{"compound": "SrCd2P2", "system": "(0001) film, about 15 Å thick (on the ordered crystal's own axes), with Pb for the outermost Cd", "method": "GGA-PBE", "ionization potential [eV]": 3.45}
{"compound": "YAg3AuIn", "space_group": "R3m", "method": "LDA", "density [g/cm³]": 10.66, "mean distance to the nearest neighbour [Å]": 2.849, "lattice constant a [Å]": 5.388, "lattice constant c [Å]": 13.46, "mean distance from Ag to its 6 nearest neighbours [Å]": 2.706, "mean distance from Au to its 6 nearest neighbours [Å]": 2.729}
{"compound": "FeCo2Zn", "space_group": "P4/mmm", "system": "(110) surface, 8.1 Å film", "method": "GGA-PBE", "density of states within about 0.2 eV of the Fermi level [states/eV per atom]": 1.003, "spin polarisation near the Fermi level [%]": -64.41, "largest spin moment on one atom [μB]": 2.784}
{"compound": "corderoite (Hg3S2Cl2)", "space_group": "I213", "system": "As substituting for S, 1 in 8", "method": "GGA-PBE", "net spin moment of the cell [μB]": 1, "largest spin moment on one atom [μB]": 0.216}
{"compound": "NbSiC₂", "space_group": "P3m1", "system": "neutral missing niobium atom (V_{Nb}) (site 1 of 2), 32-atom simulation cell", "method": "LDA", "density of states within about 0.4 eV of the Fermi level [states/eV per atom]": 0.243}
{"compound": "SnGe₅N₈", "space_group": "Pm", "system": "neutral tin self-interstitial (Snᵢ), relative to the pure elements, supercell of 28 atoms", "method": "PET-OMat-S (machine-learned potential)", "defect formation energy [eV]": 3.05}
{"compound": "SnSi₂Ge₃", "space_group": "Cmc2₁", "method": "PET-MAD-S 1.6 (machine-learned potential)", "volume [Å³ per atom]": 23.5}
{"compound": "TiWO4", "space_group": "P-421m", "system": "(100) surface, 9.6 Å film", "method": "GGA-PBEsol", "remark": "doubtful: it includes the strain energy of another functional's geometry", "surface energy [J/m²]": 1.02}
{"compound": "Ge₃Si₂C", "space_group": "Cm", "system": "neutral missing silicon atom (V_{Si}) (next to 1 C), relative to the pure elements, supercell of 36 atoms", "method": "GGA-PBEsol", "defect formation energy [eV]": 2.20}
{"compound": "tungsten mononitride (WN)", "space_group": "P6₃mc", "lab value": "WN (P-6m2): volume = 10.23 Å³/atom (diffraction)", "method": "r²SCAN", "volume [Å³ per atom]": 11.8}
{"compound": "(0001)-oriented α-gallium oxide surface", "system": "film thickness 11.2 Å", "lab value": "Ga2O3 (C2/m): electron affinity = 4 eV (approximate)", "method": "GGA-PBEsol", "electron affinity [eV]": 4.08}
{"compound": "Ir₂Pb₂O₇ pyrochlore", "system": "neutral missing iridium atom (V_{Ir}), relative to the pure elements, supercell of 44 atoms", "method": "LDA", "remark": "doubtful: it includes the strain energy of another functional's geometry", "defect formation energy [eV]": 5.78}
{"compound": "MoAlGe", "space_group": "P3212", "method": "r²SCAN", "density of states within about 0.4 eV of the Fermi level [states/eV per atom]": 0.451}
{"compound": "(11-20)-oriented InGaSb₂ surface", "space_group": "P3m1", "system": "film thickness 4.5 Å", "method": "GGA-PBEsol", "electron affinity [eV]": 3.81}
{"compound": "HfTi₃N₄", "space_group": "R-3m", "system": "titanium-site tungsten (W_{Ti}) (site 2 of 2), 1/12 substitution", "method": "LDA", "remark": "doubtful: it includes the strain energy of another functional's geometry", "substitution energy [eV]": 3.48}
{"compound": "MgZn₃Te₄", "space_group": "P-43m", "method": "GGA-PBE", "remark": "doubtful", "mean electronic relative permittivity": 8.059}
{"compound": "indium monosulfide (InS)", "system": "sheet", "method": "GGA-PBEsol", "electron affinity [eV]": 4.61}
{"compound": "cobalt (Co)", "system": "(10-10) film, around 11 Å in thickness", "method": "GGA-PBE", "work function [eV]": 4.71}
{"compound": "ScAlN₂", "space_group": "P4/mmm", "method": "PET-OMAD-S+D3(BJ) (machine-learned potential)", "bulk modulus [GPa]": 223}
{"compound": "Ta₃Al₂SiC₅", "space_group": "P1", "method": "MACE-MPA-0 (machine-learned potential)", "volume [Å³ per atom]": 11.4}
{"compound": "2H-aluminum phosphide", "system": "neutral oxygen at an interstitial site (Oᵢ), 48-atom cell, P-rich growth conditions", "method": "SevenNet-l3i5 (machine-learned potential)", "defect formation energy [eV]": -1.79}
{"compound": "MoWSeTe3", "system": "sheet", "method": "HSE", "remark": "doubtful: it includes the strain energy of another functional's geometry", "energy of mixing from W2SeTe3 and Mo2SeTe3 as such sheets [meV/atom]": 2.472}
{"compound": "Ti₂Ni₂AlSb", "space_group": "R3m", "system": "neutral nickel-on-titanium antisite (Ni_{Ti}) (site 2 of 2), relative to the pure elements, supercell of 24 atoms", "method": "PET-OMat-S (machine-learned potential)", "defect formation energy [eV]": 2.03}
{"compound": "TiV₇Al₄C₄", "space_group": "Pm", "method": "GGA-PBEsol", "energy of formation [eV per atom]": -0.60}
{"compound": "Ta₂O₃Se", "space_group": "P3m1", "method": "PBE+D3(BJ)", "lattice constant a [Å]": 3.064, "lattice constant c [Å]": 10.56, "density [g/cm³]": 9.457, "mean distance to the nearest neighbour [Å]": 2.175, "mean distance from Ta to its 3 nearest neighbours [Å]": 2.092}
{"compound": "WMoS3Se", "space_group": "Cm", "system": "sheet, 1 layer", "method": "vdW-DF-cx", "mean electron mass [electron masses]": 0.46}
{"compound": "AlGaAs₂", "space_group": "P4/mmm", "method": "LDA", "volume [Å³ per atom]": 18.1}
{"compound": "(001)-oriented Ba₂ZnO₃ surface", "space_group": "C2/c", "system": "film thickness 12.4 Å", "method": "GGA-PBEsol", "ionization potential [eV]": 4.16}
{"compound": "Cd₂HfZrO₆", "space_group": "R3", "method": "GGA-PBE", "volume [Å³ per atom]": 13.6}
{"compound": "(11-20)-oriented Ge₃C surface", "space_group": "P3m1", "system": "film thickness 9.1 Å", "method": "optB88-vdW", "work function [eV]": 4.56}
{"compound": "In₆TeSe₂S₃", "space_group": "Cm", "system": "sheet, layer number N = 1", "method": "PBE+D3(BJ)", "remark": "doubtful", "electron affinity [eV]": 4.59}
{"compound": "(010)-oriented Mo₃WSi₈ surface", "space_group": "Immm", "system": "film thickness 7.8 Å", "method": "r2SCAN+rVV10", "density of states within about 0.2 eV of the Fermi level [states/eV per atom]": 0.453}